Simulation summary

According to MACE-MPA-0 (machine-learned potential), rhombohedral Mg3ZnSi2O8 in R-3m, no. 166 (remark: without LO-TO splitting) has a highest optical phonon frequency at Γ of 774 cm⁻¹.
At the DFT (PBEsol) level, tetragonal Pb2ZrTiO6 in P4mm, no. 99 (+2% uniaxial strain along [100]) shows a calculated direct band gap of 2.187 eV.
Experimentally, NbP (I41md) has a highest zone-centre phonon of 391 cm⁻¹ (single crystal, Raman at room temperature). At the DFT (PBEsol) level, hexagonal NbP in P-6m2, no. 187 (remark: without LO-TO splitting) shows a highest optical phonon frequency at Γ of 370 cm⁻¹.
Experimentally, Nb4CoP (P4/mcc) has a volume of 15.58 Å³/atom (diffraction). According to DFT (PBE), tetragonal Nb4CoP in P4/mcc, no. 124 has a V/N of 15.8 Å³ per atom.
Measurements on InN (P63mc) find a volume of 15.39 Å³/atom (diffraction). At the PET-OMat-S (machine-learned potential) level, wurtzite InN in P63mc, no. 186 shows a V/N of 16.1 Å³ per atom.
At the PET-OMat-S (machine-learned potential) level, tetragonal Hf2TiN3 in I4/mmm, no. 139 (+1.5% shear strain between [110] and [001]) shows an elastic strain energy of 0.905 meV per atom and a τ_shear of 1.714 GPa.
At the SevenNet-l3i5 (machine-learned potential) level, monoclinic Ge2SeTe in Cm, no. 8 (+1% biaxial strain in the (010) plane) shows a V/N of 26.4 Å³ per atom.
At the RPBE level, tetragonal Rb3Na2Br5 in I4/mmm, no. 139 (+4.5% biaxial strain in the (001) plane) shows a hole conductivity effective mass (directional harmonic mean) of 2.429 mₑ, an elastic strain energy of 11.91 meV per atom and a mean in-plane normal stress in the tension-positive convention of 0.906 GPa.
According to PBE+D3(BJ), trigonal In3GaSe4 in P3m1, no. 156 has a ΔHf of -0.49 eV per atom.
According to DFT (PBE), MgCd2Zn5Te8 in P3m1 has a V/N of 31.5 Å³ per atom.
Experiment gives LiNbO3 (rhombohedral, R3c) a formation enthalpy of -1342 kJ/mol, or -2.782 eV/atom (powder, 298 K, oxide melt solution calorimetry with thermochemical cycle). At the DFT (PBE) level, paraelectric LiNbO3 shows a ΔHf of -2.54 eV per atom.
At the PBE+D2 level, wurtzite SiGe in P63mc, no. 186 shows a calculated direct band gap of 0.354 eV.
According to DFT (PBEsol), orthorhombic Ag3Cu3Sn2 in Amm2, no. 38 (+1.6% biaxial strain in the (001) plane) (remark: doubtful) has an elastic strain energy of 3.101 meV per atom.
According to PET-OMAD-S (machine-learned potential), orthorhombic NbZr2TiSi8 in Amm2, no. 38 (remark: without LO-TO splitting) has a highest optical phonon frequency at Γ of 450 cm⁻¹.
In experiments on VC (Fm-3m), the formation enthalpy is -101 kJ/mol, or -0.523 eV/atom (298 K). At the DFT (PBEsol) level, rock-salt VC in Fm-3m shows a ΔHf of -0.54 eV per atom.
According to DFT (PBEsol), inverse perovskite LiBaH3 has a calculated direct band gap of 2.368 eV.
At the PBE+D3(BJ) level, hexagonal WSSe in P-6m2, no. 187 (-2% biaxial strain in the (0001) plane) shows a lowest optical-branch frequency at the BZ center (negative for an imaginary mode) of 29.02 cm⁻¹, a direction-averaged optical dielectric constant of 12.58 and a long-wavelength index of refraction (isotropic average) of 3.547.
According to PET-OMAD-S (machine-learned potential), cubic BaWO3 in Pm-3m, no. 221 has a G_Hill of 80.23 GPa, a Young's modulus (Voigt–Reuss–Hill average) of 212.7 GPa, an elastic constant C11 of 352.2 GPa, an elastic constant C12 of 128.3 GPa, an elastic constant C44 of 64.05 GPa and a Poisson's ratio (Hill) of 0.325.
According to MACE-MPA-0+D3(BJ) (machine-learned potential), trigonal Cd2AsBr in P3m1, no. 156 (+1% biaxial strain in the (0001) plane, other dimensions held) has a lowest optical-branch frequency at the BZ center (negative for an imaginary mode) of 26.68 cm⁻¹.
At the PBE+D3(BJ) level, monoclinic HfPtS2Se2 in P2/m, no. 10 shows an incompressibility of 38 GPa.
At the rSCAN level, orthorhombic Hf2ZrNbO8 in Pmm2, no. 25 (remark: doubtful: it includes the strain energy of another functional's geometry) shows a ΔHf of -3.54 eV per atom.
When InP (phase not stated) is measured, the band gap is 1.35 eV (direct, unstrained). According to DFT (PBEsol), hexagonal InP in P63/mmc, no. 194 has a calculated band-gap energy of 0.00 eV.
At the SevenNet-0 (machine-learned potential) level, rhombohedral CdZnSn2O6 in R3, no. 146 (+1% biaxial strain in the (0001) plane, other dimensions held) shows an elastic strain energy of 2.820 meV per atom and a mean in-plane normal stress in the tension-positive convention of 3.477 GPa.
According to MACE-MPA-0 (machine-learned potential), trigonal Ga2AlP2Sb in P3m1, no. 156 (remark: without LO-TO splitting) has a highest optical phonon frequency at Γ of 410 cm⁻¹.